Calculated properties

r²SCAN gives Ba3 N1 P1 (space group Pnma) a ρ_calc of 5.18 g/cc, a formation energy with respect to competing phases of 20 meV atom⁻¹ and a cohesive energy E_c of 3.78 eV per atom.
r2SCAN+rVV10 gives Ca2 O3 (space group P2/c) a ΔH_f of -2.5 eV per atom.
r2SCAN+rVV10 predicts that Cs12HfSiTe2F16 (space group P-3m1) has a volume per atom of 25 A^3/atom.
r²SCAN gives Al8 Nd3 O48 Sr13 Ta8 (space group I-4) a ΔH_f of -3.3 eV per atom.
HSE06 gives Na2Li9MgGeV11O36 (space group P1) a computed E_g of 4.3 eV.
r²SCAN gives B3 O6 Sc1 (space group P63/m) a ΔH_f of -2.8 eV per atom.
RPBE predicts that the Nd1 Ni4 Si1 (110) surface (space group Cmmm) has a non-dissociative N2 adsorption energy with the RPBE functional of -1.00 eV.
r²SCAN predicts that Cu2 Ni1 Si1 (space group Cmce) has a ΔH_f of -0.2 eV per atom.
r2SCANh gives As7 Bi1 Cu23 Ga1 S32 (space group Cm) a volume per atom of 18 A^3/atom.
r2SCAN+rVV10 predicts that Cs2 Rh3 Ru1 Sb4 (space group C222) has a volume per atom of 28 A^3/atom.
r²SCAN predicts that Hf4 O1 V2 (space group Fd-3m) has a highest magnetic moment on any atom of 1.87 Bohr magnetons, a magnetization of 0.00 T, an abs((N_↑ − N_↓)/(N_↑ + N_↓)) at E_F of 0.00 % and a min(E_non-FM) − E_FM of -41 meV per magnetic atom.
r²SCAN gives Pt2GaSi3 (space group R3m) a B_0 of 162 GPa.
r²SCAN gives C2 Hf3 Si1 (space group P63/mmc) a B_0 of 190 GPa.
r2SCAN+rVV10 predicts that Be1 Ca2 F4 O4 S1 (space group Amm2) has a total magnetic moment per atom of 0.0 Bohr magnetons per atom.
r2SCAN+rVV10 predicts that half-Heusler MgPdSb has a ΔH_f of -0.7 eV per atom.
r²SCAN gives NaYBi2MgI12 (space group P312) a B_0 of 8 GPa.
r²SCAN gives Dy5 O12 Os2 (space group C2/m) a ρ_calc of 9.27 g/cc and a formation energy with respect to competing phases of 4 meV atom⁻¹.
r2SCAN+rVV10 gives MnBrCl (space group Pmmn) a highest magnetic moment on any atom of 4.23 Bohr magnetons, a magnetization of 0.00 T and a min(E_non-FM) − E_FM of -75 meV per magnetic atom.
r²SCAN gives Hf2 In2 Ru3 (space group I4/mmm) a ΔH_f of -0.5 eV per atom.
r²SCAN predicts that Ca1 Cu2 O2 (space group I41/amd) has a total magnetic moment per atom of 0.0 Bohr magnetons per atom.
r2SCAN+U+rVV10 gives copper(I) perrhenate (space group I41/a) a B_0 of 41 GPa. As measured, CuReO4 (I41cd) has a bulk modulus of 26 GPa (295 K, synchrotron X-ray diffraction in a diamond anvil cell with helium).
r²SCAN predicts that Hf2 O6 Ti1 (space group Pbcn) has a ρ_calc of 8.08 g/cc, a formation energy with respect to competing phases of 22 meV atom⁻¹ and a cohesive energy E_c of 7.45 eV per atom.
HSE06 gives Te2 Tl2 Zn1 (space group P42/mcm) a computed E_g of 1.1 eV.
HSE06 gives O5 Te1 Ti1 (space group P21/c) a computed direct gap E_g^dir of 3.79 eV.